Calculated properties

1. 1T-HfS2 [P-3m1]: PBE+D3(BJ) mass density 6.204 g/cm3, avg. NN distance rNN 2.542 Å, lattice constant a 3.607 Å, cell parameter along the c axis 5.764 Å, average Hf-site bond length (6 nearest neighbors) 2.542 Å [expt.: density 6.03 g/cm³, a = 3.635, c = 5.837 Å (octahedral coordination)]
2. RuIrGeSi [P4mm]: DFT-PBE mass density 11.81 g/cm3, avg. NN distance rNN 2.563 Å, lattice constant a 2.931 Å, cell parameter along the c axis 6.446 Å, average Ir-site bond length (13 nearest neighbors) 2.767 Å
3. FeCoNiPb [F-43m]: DFT-PBE mass density 11.04 g/cm3, avg. NN distance rNN 2.649 Å, lattice constant a 6.118 Å, average Ni-site bond length (8 nearest neighbors) 2.649 Å
4. Ge2Ga2Te5 [Cm]: DFT-PBE mass density 5.899 g/cm3, avg. NN distance rNN 2.741 Å, lattice constant a 13.23 Å, lattice constant b 5.922 Å, cell parameter along the c axis 9.101 Å, conventional unit-cell parameter β 133.2 degrees
5. NbSn3S8 [P-6m2]: PBE+D3(BJ) mass density 4.672 g/cm3, avg. NN distance rNN 2.579 Å, lattice constant a 3.518 Å, cell parameter along the c axis 23.40 Å, average Sn-site bond length (6 nearest neighbors) 2.600 Å
6. KLaSn2O6 [P4/mmm]: DFT (LDA) mass density 6.506 g/cm3, avg. NN distance rNN 2.166 Å, lattice constant a 4.011 Å, cell parameter along the c axis 8.111 Å, average Sn-site bond length (6 nearest neighbors) 2.029 Å
7. CdHgS2 [P3m1]: DFT-PBEsol mass density 6.220 g/cm3, avg. NN distance rNN 2.534 Å, lattice constant a 4.150 Å, cell parameter along the c axis 6.751 Å, average S-site bond length (4 nearest neighbors) 2.538 Å
8. 3C-GaP, -1.2% biaxial strain in the (001) plane: DFT-PBE mass density 4.069 g/cm3, avg. NN distance rNN 2.372 Å, smallest first-neighbour distance of phosphorus 2.372 Å, d_max from P to its first coordination shell 2.372 Å, out-of-plane strain normal to (001) 1.000 % [expt.: unstrained GaP (F-43m): density 4.14 g/cm³]
9. Li2SnO3 [C2/c]: DFT-PBE mass density 4.936 g/cm3, avg. NN distance rNN 2.080 Å, lattice constant a 5.443 Å, lattice constant b 8.997 Å, cell parameter along the c axis 5.387 Å, conventional unit-cell parameter β 112.9 degrees [expt.: Li2SnO3 (β, C2/c): density 4.98 g/cm³ (single crystal, X-ray density, X-ray diffraction)]
10. Be5CdO6 [Cm]: DFT (LDA) mass density 4.346 g/cm3, avg. NN distance rNN 1.639 Å, lattice constant a 9.926 Å, lattice constant b 2.741 Å, cell parameter along the c axis 7.614 Å, conventional unit-cell parameter β 110.8 degrees
11. Sr3ZnIrO6 [R-3c]: DFT-PBEsol mass density 6.924 g/cm3, avg. NN distance rNN 2.153 Å, lattice constant a 9.534 Å, cell parameter along the c axis 11.27 Å, average Zn-site bond length (6 nearest neighbors) 2.192 Å [expt.: a = 9.633, c = 11.203 Å (powder)]
12. Ir2CoPtAl4 [Cmmm]: DFT-r2SCAN mass density 11.72 g/cm3, avg. NN distance rNN 2.543 Å, lattice constant a 5.927 Å, lattice constant b 11.95 Å, cell parameter along the c axis 2.988 Å, average Ir-site bond length (14 nearest neighbors) 2.762 Å
13. AuAlTi2O6 [Pmm2], at 15 GPa: DFT-PBEsol mass density 6.710 g/cm3, avg. NN distance rNN 1.848 Å, ΔV/V0 -24.13 %
14. SiGe5Sb8 [Pm]: DFT-PBEsol mass density 5.005 g/cm3, avg. NN distance rNN 2.683 Å, lattice constant a 10.86 Å, lattice constant b 4.331 Å, cell parameter along the c axis 11.04 Å, conventional unit-cell parameter β 119.3 degrees
15. VNiGe2Si2 [F222]: DFT-PBE mass density 6.182 g/cm3, avg. NN distance rNN 2.639 Å, lattice constant a 4.571 Å, lattice constant b 7.990 Å, cell parameter along the c axis 9.150 Å, average V-site bond length (10 nearest neighbors) 2.647 Å
16. perovskite MgCNi3, -1.6% uniaxial strain along [001]: DFT-PBE mass density 6.380 g/cm3, avg. NN distance rNN 2.056 Å, smallest first-neighbour distance of nickel 1.879 Å, d_max from Ni to its first coordination shell 1.918 Å, strain averaged over the two transverse directions 0.407 %